First-principles data

compound, symmetry, case, functional, remark, result, experiment
Y3AlO6, Cmc2_1, -, "a search for hops corrected in HSE06 (with a learned potential, which alone relaxed some or all structures)", -, copper interstitial migration energy along the most favorable pathway (HSE06) 0.582 eV, -
MgSb2Te4, R-3m, -, HSE06+D3, -, E_f -0.37 eV per atom, -
Sm2Rh3Zn (10-11) surface, R-3m, -, r²SCAN, -, γ_surf 1.59 J m-2, -
In5P3Te3, Pmm2, -, HSE06, -, calculated bandgap 0.30 eV, -
La5Ge3 (0001) surface, P6_3/mcm, -, r²SCAN, "on the La side of (0001), N next to La, H to Ge and La", r2SCAN E_act for NH3_ads dissociation 0.65 eV; transition-state energy E_TS for dissociative adsorption of NH3 (r²SCAN) -0.184 eV, -
chalcopyrite CdSiAs2, I-42d, -, r²SCAN, -, D_calc 5.03 g/cm³; energy relative to competing phases -48 meV atom⁻¹; cohesive energy (E_coh) 3.07 eV per atom, "density = 5.12 g/cm³ (chalcopyrite, X-ray density, X-ray diffraction)"
Zn3Mn2Ta4O16 (111) surface, P1, -, r²SCAN, -, γ_surf 1.00 J m-2, -
GdBiS3, R3c, -, r²SCAN, -, D_calc 5.70 g/cm³; energy relative to competing phases 37 meV atom⁻¹; cohesive energy (E_coh) 4.38 eV per atom, -
Zn2SiO4-III, Pnma, Sb replacing Zn, the study of a defect in HSE06 (with r²SCAN's lattice and size correction), -, ionisation energy of the defect's deepest level with respect to the nearer band edge (HSE06) 1.09 eV, -
NdBO3, P-1, -, r²SCAN+rVV10, -, D_calc 5.67 g/cm³; energy relative to competing phases 9 meV atom⁻¹, -
Er2WO6, P2/c, -, r²SCAN, -, bulk modulus B 178 GPa, -
Ba3In2WO9, P-3m1, -, "HSE06 with spin-orbit coupling where it matters, at 300 K", -, HSE06 electron DOS mass 7.87 m₀, -
SrCaO2, R-3m, -, r²SCAN, -, E_f -3.07 eV per atom, -
Na2Cu3Ge4O12, P-1, -, r²SCAN, -, D_calc 4.65 g/cm³; energy relative to competing phases 32 meV atom⁻¹; cohesive energy (E_coh) 4.56 eV per atom, -
Ba7RhTa16O48, C2/m, -, r²SCANh, -, E_f -3.15 eV per atom, -
K2CuCl5 (211) surface, I4mm, -, r²SCAN+rVV10, may be polar, γ_surf 0.32 J m-2, -
Ta2CrB2, P4/mbm, -, r²SCAN+rVV10, -, bulk modulus B 300 GPa, -
Mn2Co3Si, P-3m1, -, r²SCAN, -, bulk modulus B 227 GPa, -
La2Rh4In3, Cmce, -, r²SCAN, -, E_f -0.74 eV per atom, -
BiIn2Se4I, Pnma, Au in an interstitial position, a hydrogen-like model (on r²SCAN+rVV10's band mass), a hydrogen-like estimate, donor ionisation energy E_C − E_D calculated with DD-RSH-CAM 0.01 eV, -
AgZn2O(BO3), P21/c, -, HSE06, -, calculated bandgap 2.94 eV, -
TlTaS3, Pnma, -, HSE06, -, calculated bandgap 0.92 eV, "band gap = 0.78 eV (chain structure of edge-sharing double octahedra, powder, optical measurement)"
Ba5In4Te4S7, Imm2, -, r²SCAN, -, V/N 32.4 A^3/atom, "volume = 31.43 Å³/atom (293 K, diffraction)"
HfTeSe4, P2/m, -, HSE06, -, calculated bandgap 1.22 eV, -